Simulation summary

Within LDA, Al5NAs4 (Imm2, no. 44) is found to have a calculated band gap of 0.00 eV.
As measured, unstrained BaSbO3 (breathing-distorted cubic perovskite, Fm-3m) has a smallest direct gap of 2.54 eV (powder, 300 K, diffuse reflectance spectroscopy). BaSbO3 (C2/m, no. 12) (same cell size and shape as BaBiO3) was studied in HLE17, where its calculated band gap equals 1.12 eV.
TiRuFeGe (F-43m, no. 216) was studied in HISS, where its calculated band gap equals 1.71 eV.
Ba2Ca2P2O (I4/mmm) (on the lattice of Ba2Sr2P2O) was studied in HSE, where its calculated band gap equals 1.38 eV.
Ni5SbTe2 (I4/mmm, no. 139) was studied in PBEsol+DMFT, where its calculated band gap equals 0.00 eV.
Within HISS, HgAsP (R3m, no. 160) is found to have a calculated band gap of 0.66 eV.
Within PBEsol+SOC, Ba2CoAl (R3m, no. 160) (same cell size and shape as Ba2CoGa) is found to have a calculated band gap of 0.00 eV.
Within HSEsol, AuSeH (P-1, no. 2) is found to have a calculated band gap of 0.00 eV.
Within HSE, MgLi2SiTe4 (I-42m, no. 121) (+2% uniaxial deformation along [100], cell otherwise fixed) is found to have a calculated band gap of 2.23 eV.
Within CAM-B3LYP, Mg2Sn2Se3Te (Cm, no. 8) is found to have a calculated band gap of 2.79 eV.
Sn5SSe2Te2 (I4mm, no. 107) was studied in r2SCAN+SOC (remark: doubtful: the gap is so narrow that the bands may be crossed or inverted), where its calculated band gap equals 0.07 eV.
Within LDA, ZrPtGe2 (P4/nmm) is found to have a calculated band gap of 0.00 eV.
Sc2GaN3 (P-3m1, no. 164) was studied in PBEsol0, where its calculated band gap equals 2.55 eV.
InB4N5 (Imm2, no. 44) was studied in HSE, where its calculated band gap equals 3.18 eV.
Within HSE, Pb6SnSe7 (R-3m, no. 166) is found to have a calculated band gap of 0.58 eV.
Within HSE, Ag4BC (P4/mmm, no. 123) is found to have a calculated band gap of 0.00 eV.